Simulation summary

LDA predicts that ZnSe (P3m1) has a theoretical energy band gap of 1.05 eV. Experiment gives ZnSe (zincblende, F-43m) a band gap of 2.7 eV (298 K).
PBEsol predicts that K2Ti2F4Br3Cl (I4mm) has a theoretical energy band gap of 0.00 eV.
PBEsol+DMFT predicts that Au2CrO2 (P-3m1) (on the lattice of Ag2CrO2) has a theoretical energy band gap of 0.00 eV.
HSE06 gives LaAgCdP2 (P3m1) a theoretical energy band gap of 1.20 eV.
HSE06 gives CaIn2PbI5Br (P1) a theoretical energy band gap of 3.25 eV.
r2SCAN predicts that wurtzite indium monophosphide ([11-20]–[0001] shear strain: +3%) has a theoretical energy band gap of 1.05 eV. When InP (P63mc) is measured, the band gap is 1.42 eV (nanostructure, 300 K, photoluminescence).
HSEsol predicts that CsPbCO3F (P-6m2) has a theoretical energy band gap of 4.62 eV. When CsPbCO3F (P-6m2) is measured, the optical gap is 4.15 eV (at an unstated temperature, by UV-visible diffuse reflectance).
LDA predicts that Li2Ge2AsP (Pm) has a theoretical energy band gap of 0.00 eV.
LDA predicts that Ag2SnSe2Te (Cmc21) has a theoretical energy band gap of 0.00 eV.
HSE06 predicts that Al5NAs4 (Imm2) has a theoretical energy band gap of 0.56 eV.
PBEsol predicts that ScInC (R-3m) has a theoretical energy band gap of 0.00 eV.
HSE06 predicts that BaAgSb (P63/mmc) has a theoretical energy band gap of 0.52 eV.
TPSSh predicts that AgTl2TaO4 (Cm) has a theoretical energy band gap of 3.15 eV.
HISS+SOC predicts that Nb2CoAl8 (P4/mmm) has a theoretical energy band gap of 0.00 eV.
r2SCAN gives MgYSiGe2 (P3m1) (cell parameters taken from MgYGaGe2) a theoretical energy band gap of 0.00 eV.
PBEsol gives RbBrF2 (R-3m) (-2.25% biaxial strain in the (0001) plane, other dimensions held) a theoretical energy band gap of 2.81 eV.